DFT results

LiAlSe2 (Pna21) by HSE06 => calculated minimum direct band gap 4.22 eV, calculated SOC-corrected band gap 4.10 eV [experiment: band gap = 3.6 eV (powder, optical band gap)]
magnesium zinc oxide (Mg₃ZnO₄) (Cm), interstitial F (Fᵢ) by the study of a defect in DD-RSH-CAM (with r²SCAN's lattice and size correction) => donor ionisation energy EC − ED calculated with DD-RSH-CAM 3.35 eV, defect acceptor ionization energy EA − EV from DD-RSH-CAM 3.08 eV, distance of the deepest charge transition level from the closer band edge, calculated with DD-RSH-CAM 3.08 eV
Mg-Ni-Zn compound MgNi₄Zn₈ (I4/mmm), (100)-oriented surface, sites: 1 by RPA, on RPBE's structures => RPA adsorption energy of H -0.44 eV
Eu-Mg-Pd compound EuMgPd (Pnma) by r²SCAN+rVV10 => elongation of the equilibrium crystal shape 1.03, ECS flatness 1.02, Wulff area ratio A_{hkl}/A_total for the dominant form 22 %, average surface energy γ_avg of the Wulff particle 0.989 J/m2, formation energy E_f of 5 nm NPs -0.409 eV atom⁻¹, sphericity of the Wulff shape 0.96
tantalum niobium carbide (TaNbC) (P3m1), interstitial H (Hᵢ) by revTPSS => change in total magnetic moment of the cell on adding one H atom 0.00 μ_B
BaBeSiO₄ (P6₃), no spin by r²SCAN => mean atomic volume 13.0 Å³ per atom
ruthenium aluminum germanide (Ru₃Al₂Ge) (P3̄m1), (101̄3)-oriented surface by r²SCAN => surface energy 2.36 J/m2
Cd₇Si₈SbAs₄P₁₂ (P1) by r²SCANh => calculated energy band gap 0.00 eV
Na-Cu-In compound Na₂Cu₄In₃ (C2/m) by r²SCAN => mean atomic volume 17.8 Å³ per atom
C15 HfW₂ (Fd3̄m) by RPBE (remark: +2.60 eV on another face) => RPBE adsorption energy difference E_ads(C) − E_ads(O) 3.20 eV
barium hafnium nitride (BaHf₄N₆) (Cmcm) by r²SCAN => formation energy -1.76 eV atom⁻¹
niobium carbide (Nb₁₀C₇) (C2/m) by r²SCAN => elongation of the equilibrium crystal shape 1.06, ECS flatness 1, Wulff area ratio A_{hkl}/A_total for the dominant form 55 %, average surface energy γ_avg of the Wulff particle 2.20 J/m2, formation energy E_f of 5 nm NPs -0.361 eV atom⁻¹, sphericity of the Wulff shape 0.85